Compound & Symmetry & System & Theory & Remark & Result & experimental value \\
\hline
Tl$_{2}$Zn$_{3}$SeS$_{4}$ & R3m & - & r2SCAN+rVV10 & - & hole effective mass in the heaviest direction 1.80 m_e; separation ΔE between the top valence band and the next lower band at the hole band edge 0.24 eV; minimum energy separation to the next conduction band for states near the CBM 0.93 eV; minimum VB1–VB2 splitting over states near the VBM 0.04 eV; average effective mass of the heavier carrier 1.05 m_e; contrast between electron and hole directions 6.1 & - \\
LiCu2P2 & I4/mmm & - & DFT-r2SCAN & - & 300 K resistivity of 8-nm-wide square nanowires calculated with the r²SCAN functional 26.6 micro-ohm cm & - \\
CaMgP$_{2}$Se$_{6}$ & R3 & - & r2SCAN+rVV10 & - & static relative permittivity 8.0 & - \\
CaReB$_{4}$ & Cmmm & - & DFT-r2SCAN & - & atomic volume 10.3 Å3/atom & - \\
LiFe$_{2}$Co$_{2}$P$_{12}$ & C2/m & - & DFT-r2SCAN & the magnetic order is undecided & site magnetic moment (max.) 0.24 μ_B; volume magnetization μ$_{0M}$ 0.02 T; absolute spin polarisation at the Fermi level 60 %; energy by which FM order is favored over the best competing order 1 meV per magnetic atom & - \\
K$_{2}$Cd$_{2}$O$_{3}$ & P2$_{1}$/c & - & DFT-HSE06 & - & formation energy per atom -1.11 eV atom⁻¹ & - \\
B1 manganese(II) oxide & - & - & DFT-HSE06 & - & theoretical direct band gap 3.66 eV & - \\
RbY3S4 & R-3m & - & DFT-r2SCAN & - & atomic volume 24.0 Å3/atom & - \\
NaInBr2 & Cmcm & - & optB86b-vdW & - & crystallographic density D$_{x}$ 4.18 g/cm3 & - \\
UBe$_{14}$C$_{8}$ & P-3m1 & - & DFT-r2SCAN & the magnetic order is undecided & site magnetic moment (max.) 0.07 μ_B; volume magnetization μ$_{0M}$ 0.01 T; absolute spin polarisation at the Fermi level 33 %; energy by which FM order is favored over the best competing order 1 meV per magnetic atom & - \\
RaBaCu4As4 & Cmmm & wavelength: 633, thickness: 10 & DFT-PBEsol & - & a* 0.00; b* component in CIE L*a*b* color space 3; CIE 1976 a,b chroma 3; solar absorptance of a flat surface 49 %; T$_{vis}$ (daylight, 10 nm thick film) 50 %; hyperbolic bandwidth 0.26 eV & - \\
SrPdP & P2$_{1}$3 & - & DFT-r2SCAN & - & net transport spin polarization along the majority-spin direction 0.0 % & - \\
Ge$_{3}$(PO$_{4}$)Cl$_{3}$ & R3 & - & r2SCAN+rVV10 & - & formation energy per atom -1.48 eV atom⁻¹ & - \\
BiBrF$_{2}$ & R3m & - & vdW-DF-cx & - & theoretical direct band gap 3.32 eV & - \\
NaCaPt$_{2}$P$_{2}$ & P-6m2 & - & r2SCAN+rVV10 & - & crystallographic density D$_{x}$ 7.28 g/cm3; energy relative to competing phases 73 meV/atom; cohesive energy E$_{c}$ 4.68 eV atom⁻¹; electronic DOS g(E$_{F}$) 0.54 per eV per atom & - \\
AgAu$_{2}$Br$_{3}$ & Cmme & - & DFT-r2SCAN & - & hole effective mass in the heaviest direction 0.82 m_e; separation ΔE between the top valence band and the next lower band at the hole band edge 0.47 eV; minimum energy separation to the next conduction band for states near the CBM 0.88 eV; minimum VB1–VB2 splitting over states near the VBM 0.37 eV; r²SCAN mean in-plane hole mass 0.50 m_e & - \\
YbNi$_{2}$P$_{2}$ & I4/mmm & - & DFT-r2SCAN & - & atomic volume 13.7 Å3/atom & - \\
MgGe$_{2}$ & Cmcm & - & r2SCAN, from the optical spectrum & - & intraband plasma frequency 7.63 eV & - \\
molybdenum trioxide & P31m & - & DFT-PBEsol & - & atomic volume 15.2 Å3/atom & MoO3 (Pnma): volume 12.68 Å³/atom (diffraction) \\
Ba$_{2}$ThMn$_{2}$As$_{4}$ & R-3m & - & DFT-r2SCAN & - & crystallographic density D$_{x}$ 5.99 g/cm3; energy relative to competing phases 46 meV/atom; cohesive energy E$_{c}$ 4.32 eV atom⁻¹ & - \\
rhodium ditelluride & Pnnm & - & DFT-r2SCAN & - & net magnetization 0.00 μB per atom & - \\
Ta5Mo2Re & P4mm & - & DFT-r2SCAN & - & formation energy per atom -0.26 eV atom⁻¹ & - \\
LuZnSi & P-6m2 & - & r2SCAN+rVV10 & - & crystallographic density D$_{x}$ 8.16 g/cm3; energy relative to competing phases 12 meV/atom; cohesive energy E$_{c}$ 4.33 eV atom⁻¹; electronic DOS g(E$_{F}$) 0.33 per eV per atom & - \\
ScHf2S4 & Amm2 & - & DFT-r2SCAN & - & formation energy per atom -1.82 eV atom⁻¹ & - \\
SrCd(TeO3)2 & P1 & - & DFT-r2SCAN & - & net magnetization 0.00 μB per atom & - \\
NaLiTeO$_{4}$ & Pmc2$_{1}$ & - & DFT-r2SCAN & - & high-frequency dielectric constant 3.10; lowest optical phonon frequency at Γ 80 cm-1; maximum phonon frequency ω$_{max}$ at Γ (with NAC) 803 cm-1; lowest IR-active phonon frequency 166 cm-1; birefringence in the static limit 1.33 & - \\
antiperovskite Ce$_{3}$AlN & Pm-3m & - & r2SCAN+rVV10 & - & site magnetic moment (max.) 0.72 μ_B; volume magnetization μ$_{0M}$ 0.25 T; absolute spin polarisation at the Fermi level 52 %; energy by which FM order is favored over the best competing order 5 meV per magnetic atom & - \\
LaIrSn & P-62m & element: Ir & r2SCAN, with a core hole & - & mean E$_{B}$(Ir 4f7/2) with the core hole included 59.47 eV; span of 4f7/2 XPS binding energies over all iridium sites 0.41 eV & - \\
sodium thioantimonate & I-43m & - & DFT-HSE06 & - & theoretical band gap E$_{g}$ 3.17 eV & - \\
Cd$_{2}$SiS$_{4}$ & I-42m & - & DFT-r2SCAN & - & hole effective mass in the heaviest direction 1.09 m_e; separation ΔE between the top valence band and the next lower band at the hole band edge 0.65 eV; smallest direct gap between the first and second conduction bands near the band edge 1.56 eV; minimum VB1–VB2 splitting over states near the VBM 0.48 eV & - \\
Ca2BrF2 & I4/mmm & - & DFT-r2SCAN & - & width of the transparency window above the lowest plasmon 2.80 eV; hyperbolic bandwidth 0.65 eV; CIE 1976 a,b chroma 12; perceptual lightness L* 29; a* 9; b* component in CIE L*a*b* color space -8 & - \\
Li$_{5}$PSe$_{4}$Cl$_{2}$ & Amm2 & - & DFT-r2SCAN & - & r2SCAN-calculated ε$_{inf}$ 4.23 & - \\